According to PET-OMat-S (machine-learned potential), Mg₃ErTe₄ (Cmmm, orthorhombic) has a shear modulus (Hill average) of 21.27 GPa, a Young's modulus (Hill average) of 54.78 GPa, a Poisson's ratio (Hill average) of 0.287, a longitudinal speed of sound in a polycrystal of 3.566 km/s, a transverse speed of sound in a polycrystal of 1.948 km/s and an elastic Debye temperature of 213.5 K.
At the LDA level, Mn3WO6 (R-3) (-1.5% uniaxial strain along [11-20]) (remark: not the ground state) shows a magnetic moment of 1.50 μB/atom.
At the PBEsol level, ordered Sn₀.₇₅Si₀.₂₅O₂ (I4̄2m, tetragonal) (using the Zr₃SiO₈ cell parameters) shows a calculated band gap of 1.16 eV.
At the PBEsol level, Fr₄NaAg₃S₄ (C2/m, monoclinic) (at 1 GPa) shows an electron effective mass of 0.44 m_e.
According to WC, MgZr2Pt9 (P4/mmm) has a density of states within about 0.4 eV of the Fermi level of 0.545 states/eV per atom.
As measured, YScO3 (amorphous) has a band gap of 6.0 eV (film). At the HSE06 level, YScO₃ (Pnma, orthorhombic) (uniaxial strain ε = -3% along [001]) shows a calculated band gap of 6.40 eV.
According to DD-RSH-CAM, Na2SnI4 (Cmmm) has a calculated smallest direct gap of 3.790 eV.
According to BEEF-vdW, WCo₂Ni (P4/mmm, tetragonal) (uniaxial strain ε = -1.2% along [001]) (remark: doubtful: the average over energy may be far from the value at the Fermi level itself, and can even change the other way) has a density of states within about 0.2 eV of the Fermi level of 0.564 states/eV per atom.
At the PBEsol level, PbSnTe₂ (P1̄, triclinic) (ordered variant in P1̄) shows an energy relative to the C2/m order of 0.911 meV/atom.
At the PBEsol level, Zr₃Ir₂PdAl₃ (P6̄2m, hexagonal) shows a volume of 17.1 Å³/atom.
At the HSE06 level, huntite-type YAl₃B₄O₁₂ (at 4 GPa) (remark: doubtful) shows a hole mass (harmonic mean over directions) of 6.278 m_e.
At the PBEsol level, Eu2CuH6 (P-3m1) shows a volume of 9.7 Å³/atom.
According to PBEsol, FeRhPdMn (I4̄m2, tetragonal) (at 6 GPa) has a volume of 12.8 Å³/atom.
In experiments on unstrained PtTe2 (P-3m1), the volume is 24.43 Å³/atom (diffraction). According to HSE06, PtTe₂ (P3̄m1, trigonal) ((0001) biaxial strain, ε = -2%) has a volume of 25.8 Å³/atom.
According to MACE-MPA-0 (machine-learned potential), Mn₂In₃ (P4/m, tetragonal) (remark: not the ground state; without LO-TO splitting) has a highest zone-center phonon of 156 cm-1.
According to MS-PBEl, NbCu2 (Immm) has a calculated band gap of 0.00 eV.
At the PET-OMat-S (machine-learned potential) level, Hf3VO8 (Pm) (remark: doubtful) shows a volume of 19.8 Å³/atom.
According to LDA, PtO (Fm3̄m, cubic) has a density of states within about 0.2 eV of the Fermi level of 0.589 states/eV per atom and a mean Fermi velocity of 7.736 10⁵ m/s.
At the PBEsol level, CuAuSn₈ (C222, orthorhombic) ((010) biaxial strain, ε = +0.8%) (remark: doubtful) shows a density of states within about 0.2 eV of the Fermi level of 0.458 states/eV per atom.
According to PBEsol, Fe4Co8Ga3Si (Pm-3m) has a formation energy of -0.29 eV/atom.
At the LDA level, Fe₃Al (Fm3̄m, cubic) ((111) biaxial strain, ε = +1%) shows a volume of 10.9 Å³/atom.
At the MS1 level, ordered Ir₃Sn₀.₅Ge₀.₅ (P4/nbm, tetragonal) (remark: doubtful: it includes the strain energy of another functional's geometry) shows a formation energy of 0.03 eV/atom.
According to PBEsol, CaBiF₆ (P3̄, trigonal) has a density of 3.480 g/cm³, a mean distance to the nearest neighbour of 2.132 Å, a lattice constant a of 6.216 Å and a lattice constant c of 15.53 Å.
At the SevenNet-0 (machine-learned potential) level, SrIrFe (Imma, orthorhombic) (remark: without LO-TO splitting) shows a highest zone-center phonon of 163 cm-1.